Calculated properties

We ran r2SCAN on ZrWAlC (P6̄m2) and found that its cell parameter a is 3.146 angstrom, its unit-cell parameter c is 13.97 angstrom, its mass per unit volume is 8.708 g/cm³ and its mean nearest-neighbour distance is 2.359 angstrom. When Ni₂AsBi (P6̄m2) (-1.5% biaxial strain in the (0001) plane) is calculated with PBEsol, the cell parameter a is 3.755 angstrom, the unit-cell parameter c is 5.327 angstrom, the mass per unit volume is 10.24 g/cm³, the mean nearest-neighbour distance is 2.465 angstrom, the minimum distance from As to its nearest neighbors is 2.474 angstrom and the longest As–X distance (X = first-shell neighbor) is 2.474 angstrom. We ran PBEsol on a sheet of BiSb3Te6 and found that its cell parameter a is 4.250 angstrom, its lattice constant b is 7.375 angstrom, its mean nearest-neighbour distance is 3.002 angstrom, its thickness d from the bottommost to the topmost atom is 7.402 angstrom, its minimum distance from Sb to its nearest neighbors is 2.937 angstrom and its longest Sb–X distance (X = first-shell neighbor) is 3.185 angstrom. When GaAlNP (P3m1) is calculated with PBEsol, the cell parameter a is 3.500 angstrom, the unit-cell parameter c is 5.817 angstrom, the mass per unit volume is 3.812 g/cm³, the mean nearest-neighbour distance is 2.035 angstrom, the minimum distance from Al to its nearest neighbors is 1.887 angstrom and the longest Al–X distance (X = first-shell neighbor) is 1.887 angstrom. We ran PBE on Hf2Ir3Pt3B2 (P4mm) and found that its cell parameter a is 3.971 angstrom, its unit-cell parameter c is 9.540 angstrom, its mass per unit volume is 17.01 g/cm³ and its mean nearest-neighbour distance is 2.229 angstrom. We ran PBE+D3(BJ) on In₂Ga₆Se₅S₃ (P3m1) (+0.8% uniaxial strain along [11-20]) and found that its cell parameter a is 3.769 angstrom, its unit-cell parameter c is 31.82 angstrom, its mass per unit volume is 4.807 g/cm³, its mean nearest-neighbour distance is 2.470 angstrom, its minimum distance from S to its nearest neighbors is 2.395 angstrom and its longest S–X distance (X = first-shell neighbor) is 2.512 angstrom. When AgAu₄Pd (P6̄m2) is calculated with PBEsol, the cell parameter a is 4.615 angstrom, the unit-cell parameter c is 5.527 angstrom, the mass per unit volume is 16.33 g/cm³, the mean nearest-neighbour distance is 2.692 angstrom, the minimum distance from Pd to its nearest neighbors is 2.664 angstrom and the longest Pd–X distance (X = first-shell neighbor) is 2.998 angstrom. We ran r2SCAN on dicobalt silicide (P6₃/mmc) (at 6 GPa) and found that its cell parameter a is 3.825 angstrom, its unit-cell parameter c is 4.788 angstrom, its mass per unit volume is 7.988 g/cm³, its mean nearest-neighbour distance is 2.270 angstrom and its average first-shell bond length around the Co site is 2.445 angstrom. Experimentally, Co2Si (orthorhombic, Pnma) at ambient pressure has a density of 7.43 g/cm³. When rock-salt sodium iodide (+0.5% biaxial strain in the (111) plane) is calculated with PBEsol, the cell parameter a is 6.416 angstrom, the mass per unit volume is 3.770 g/cm³, the mean nearest-neighbour distance is 3.208 angstrom, the minimum distance from I to its nearest neighbors is 3.208 angstrom, the longest I–X distance (X = first-shell neighbor) is 3.208 angstrom and the out-of-plane strain normal to (111) is -0.479 %. Experiment gives unstrained NaI (Fm-3m) a density of 3.67 g/cm³ (nominal density). Experiment gives unstrained NaI (rocksalt, Fm-3m) a = 6.473 Å (298 K). We ran PBE on indium gallium zinc oxide (R3m) and found that its cell parameter a is 3.356 angstrom, its unit-cell parameter c is 26.11 angstrom, its mass per unit volume is 6.140 g/cm³ and its mean nearest-neighbour distance is 2.009 angstrom. In the lab, InGaZnO4 (amorphous) shows a density of 5.9 g/cm³ (film, X-ray reflectivity). When CoIn₂TiO₆ (P6̄m2) is calculated with LDA, the cell parameter a is 3.306 angstrom, the unit-cell parameter c is 11.76 angstrom, the mass per unit volume is 6.449 g/cm³ and the mean nearest-neighbour distance is 1.944 angstrom. When KCu2NbSe4 (Ama2) (-0.8% biaxial strain in the (001) plane) is calculated with PBE, the cell parameter a is 7.773 angstrom, the lattice constant b is 19.17 angstrom, the unit-cell parameter c is 5.747 angstrom, the mass per unit volume is 4.461 g/cm³, the mean nearest-neighbour distance is 2.568 angstrom and the minimum distance from Nb to its nearest neighbors is 2.423 angstrom. In the lab, KCu2NbSe4 (Ama2) shows a = 7.645, b = 18.791, c = 5.663 Å (single crystal, 106 K, single-crystal X-ray diffraction, on the paper's own axes).